| formula | symmetry | system | observed | method | mean atomic volume [Å^3/atom] |
|---|---|---|---|---|---|
| Ti3V3C2N4 | P3m1 | - | - | GGA-PBEsol | 9.0 |
| bromosilane | Cmc2_1 | P = 1 GPa | - | DFT-LDA | 13.7 |
| RbMg4Sb3 | P4/mmm | at 8 GPa | - | LC-ωPBE+SOC | 25.2 |
| Nb6Cr | C2/m | -0.5% axial strain in the [100] direction | - | SevenNet-l3i5 (machine-learned potential) | 17.5 |
| Hf3ZrRh2 | P4mm | - | - | mBEEF | 18.3 |
| Sb2Al3P5 | I-4m2 | P = 3 GPa | - | HSE | 22.4 |
| CsMg4PAs2 | P4/mmm | +1% biaxial strain in the (100) plane | - | r2SCAN+SOC | 26.8 |
| SrAuAs | P6_3/mmc | - | - | HSE | 24.9 |
| BaY2Si6 | R-3m | - | - | GGA-PBEsol | 20.3 |
| Hg3SSe2 | P3m1 | -2.4% axial strain in the [11-20] direction | - | PBE0 | 28.0 |
| tetragonal zircon bismuth vanadate | I4_1/amd | - | volume = 14.63 Å³/atom (diffraction) | DFT-LDA | 13.9 |
| CuMgZnAlTe4 | I-4 | - | - | GGA-PBEsol | 28.6 |
| LaAuAgGe2 | I-4m2 | - | - | MACE-MPA-0 (machine-learned potential) | 21.3 |
| RbLaSTe | R3m | - | - | PET-MAD-S 1.6 (machine-learned potential) | 35.4 |
| Ta4GaC2P | P-6m2 | - | - | GGA-PBEsol | 13.6 |
| Pt4Ag | C2/m | - | - | r²SCAN | 15.6 |